DFT results

r2SCAN+rVV10 predicts that Bi2 S1 Sb1 Te2 [#164] has a calculated band gap of 0.00 eV.
HSE06 predicts that NiSi31B16P16 [C2] has a calculated band gap of 0.60 eV.
HSE06 predicts that F1 Nb3 O12 Sr5 [#176] has a calculated band gap of 6.01 eV.
r²SCAN gives bcc chromium metal a calculated band gap of 0.00 eV. In experiments on it, the band gap is 0 eV (a metal, no gap).
HSE06 gives Ga6 Sn1 Te10 [#5] a calculated band gap of 1.25 eV.
r2SCANh gives ZnBeO2 [I-42d] a calculated band gap of 4.34 eV.
r2SCAN+rVV10 predicts that Sb1 Se1 Y2 [#59] has a calculated band gap of 0.00 eV.
r²SCAN gives Ge23 Mn1 N24 V72 [#42] a calculated band gap of 0.00 eV.
G0W0 with spin-orbit coupling predicts that GeS$_{2}$ (germanium(IV) sulfide) [#186] has a calculated band gap of 1.34 eV. As measured, GeS2 (phase not stated) has a band gap of 3.4 eV.
DD-RSH-CAM with spin-orbit coupling gives Au2 Ba1 O4 [#88] a calculated band gap of 3.99 eV.
HSE06 predicts that Zn2Si2AsP3 [C2] has a calculated band gap of 1.89 eV.
G0W0 with spin-orbit coupling gives MgZnS2 [P-4m2] a calculated band gap of 4.51 eV.
HSE06 gives Ca7CuNb8F48 [P-1] a calculated band gap of 0.00 eV.
G0W0 with spin-orbit coupling predicts that C1 Ga3 N3 Si1 [#6] has a calculated band gap of 4.11 eV.
HSE06 predicts that Ca7 Li1 O16 V8 [#12] has a calculated band gap of 1.67 eV.
r2SCANh gives RaPb7Zr4Ti4O24 [Fmm2] a calculated band gap of 3.31 eV.